Computed values

crystal, symmetry, case, measured, method, remark, result
MnGe2, #140, "point defect Sb_Ge, substituted fraction x = 1/16", -, DFT (r2SCAN), -, electronic density of states near the Fermi level (within about 0.4 eV) 0.438 states/eV per atom; spin polarisation of the electronic states near the Fermi level -21.35 %; net spin magnetization integrated over the cell 15.37 Bohr magnetons; maximum spin magnetic moment on a single atom 2.300 Bohr magnetons
Al3Fe2Mn(101), #123, 10.8-Å-thick slab, -, DFT-PBEsol, -, surface energy σ 2.47 J m-2
TaRhO4, #13, -, -, DFT (r2SCAN), -, a-axis length 4.542 Å; lattice constant b 5.688 Å; unit-cell parameter c 5.122 Å
Fr2PdH6, Fm-3m, "(110) surface, 6.4 Å film", -, MS1, -, E_vac − E_VBM 5.16 eV
Ga2FeY8(100), #12, 8.5-Å-thick slab, -, DFT (r2SCAN), -, nearest-neighbor distance averaged over all atoms 2.835 Å; film thickness t from the outermost nuclear positions 6.887 Å; minimum interatomic distance 2.754 Å
layered MoLiO2, #166, -, -, DFT (r2SCAN), -, electronic density of states near the Fermi level (within about 0.2 eV) 0.237 states/eV per atom; average electron speed at the Fermi level 6.726 10⁵ m/s
MoLi2OF5, #8, "point defect Va_F[0] (site 2 of 3), 27-atom supercell", -, DFT (r2SCAN), "doubtful: differences from other cells or methods may come from unequal k-meshes, smearings or other settings", maximum spin magnetic moment on a single atom 0.923 Bohr magnetons
ZrNbV4, F-43m, "Ti substituting for Zr, 1 in 4", -, DFT (LDA), doubtful: it includes the strain energy of another functional's geometry, substitutional energy -0.03 eV
RuTaO4(110), #109, 7.2-Å-thick slab, -, DFT-PBEsol, -, surface energy σ 1.55 J m-2
RuMoWV, #216, "point defect Mo_W[0], 32-atom supercell", -, mBEEF, -, electronic density of states near the Fermi level (within about 0.4 eV) 0.945 states/eV per atom
SnGe5Se5Te, P3m1, "neutral Sn vacancy, 48-atom cell", -, DFT-PBEsol, -, mean outward relaxation of the nearest neighbours around the defect -0.020 Å; max. displacement of host atoms 0.373 Å
CdNa2Br4, #65, "point defect Pb_Na, substituted fraction x = 1/8", -, DFT (r2SCAN), -, calculated maximum bandgap in the neighbourhood of the Fermi energy 3.470 eV; calculated highest occupied to lowest unoccupied eigenvalue gap 0.000 eV
ordered AlP0.2Sb0.8(11-20), #160, 8.5-Å-thick slab, -, DFT (LDA), -, E_vac − E_VBM 5.05 eV
Ni3Co3Mn, #176, -, -, MEAM (force field), -, elastic stiffness constant C44 75.26 GPa; highest Γ-point phonon frequency of the simulation cell 294.4 cm^-1; Poisson's ratio νH in the Hill approximation 0.310; polycrystalline longitudinal sound velocity 5.936 km s⁻¹; polycrystalline transverse sound velocity 3.113 km s⁻¹; θD from elastic constants 463.4 K
Bi2NdO4I, #123, -, "a = 3.96, c = 9.611 Å (diffraction)", DFT-PBEsol, -, a-axis length 3.944 Å; unit-cell parameter c 9.518 Å
ZnCd5Se6, #1, "point defect Au_Cd (site 1 of 5), substituted fraction x = 1/10", -, hybrid DFT (HSE06), doubtful: it includes the strain energy of another functional's geometry, substitutional energy 2.59 eV
ordered SnS0.25Se1.75, -, "point defect Cl_Se (site 7 of 7) in a sheet, substituted fraction x = 1/21", -, hybrid DFT (HSE06), doubtful, substitutional energy -0.42 eV
InZr4C2Se, #187, "point defect Hf_Zr (site 2 of 2), substituted fraction x = 1/16", -, r2SCAN+SOC, -, electronic density of states near the Fermi level (within about 0.4 eV) 0.233 states/eV per atom
Al2InScN4, #12, -, -, DFT-PBEsol, without LO-TO splitting, maximum zone-center phonon frequency (no LO-TO splitting) 652 cm^-1
RhCr8(101), #139, 5.4-Å-thick slab, -, hybrid DFT (HSE06), -, calculated bandgap energy 0.00 eV
K2CdSnS4, I-42m, "(001) surface, 16.8 Å film", -, SevenNet-l3i5 (machine-learned potential), -, surface energy σ 0.55 J m-2
PtN2, Pa-3, "Ru substituting for Pt, 1 in 8", -, DFT (r2SCAN), -, a-axis length 4.834 Å; ⟨d⟩ from the doped site to its 6 NNs 2.071 Å; ΔV/V (per-atom volumes) 0.387 %
InCu4Ag, #216, "point defect Cu_Ag[0], 24 atoms per supercell, pure elements as reference", -, BLYP, doubtful: it includes the strain energy of another functional's geometry, defect formation enthalpy ΔHf -0.04 eV
TiLaSb2, #129, -, -, OFR2, -, electronic density of states near the Fermi level (within about 0.2 eV) 0.771 states/eV per atom
GaNb4C2P(11-20), #187, 8.0-Å-thick slab, -, optB88-vdW, -, work function 3.78 eV
Ta5Rh4Pt, P4/mmm, "(110) surface, 4.0 Å film", -, DFT (r2SCAN), -, surface energy σ 2.66 J m-2
Sc3Te, Cmcm, -, -, DFT-PBEsol, -, electronic density of states near the Fermi level (within about 0.4 eV) 1.136 states/eV per atom; VRH shear modulus G 38.69 GPa; VRH Young's modulus 98.17 GPa; Poisson's ratio νH in the Hill approximation 0.269; polycrystalline longitudinal sound velocity 5.059 km s⁻¹; polycrystalline transverse sound velocity 2.846 km s⁻¹
GaPtBa2, #160, -, -, DFT-PBEsol, -, electronic density of states near the Fermi level (within about 0.2 eV) 1.016 states/eV per atom; VRH shear modulus G 6.63 GPa; VRH Young's modulus 17.70 GPa; elastic stiffness constant C11 50.33 GPa; elastic stiffness constant C12 28.62 GPa; elastic stiffness constant C13 6.33 GPa
RuTi3Zr2N6, #12, -, -, mBEEF, doubtful: it includes the strain energy of another functional's geometry, formation energy -1.40 eV/atom
Sc6N5, C2/m, -, -, hybrid DFT (HSE06), -, electronic density of states near the Fermi level (within about 0.4 eV) 0.175 states/eV per atom
ordered InP0.75As0.25(11-20), #156, 10.5-Å-thick slab, -, SOGGA, -, calculated bandgap energy 1.14 eV
NiPtCo4Fe6, #38, "point defect Al_Co (next to 5 Co, 8 Fe and 1 Ni), substituted fraction x = 1/12", -, DFT-PBEsol, -, a-axis length 2.641 Å; lattice constant b 6.583 Å; unit-cell parameter c 15.77 Å; ⟨d⟩ from the doped site to its 14 NNs 2.643 Å; ΔV/V (per-atom volumes) 0.199 %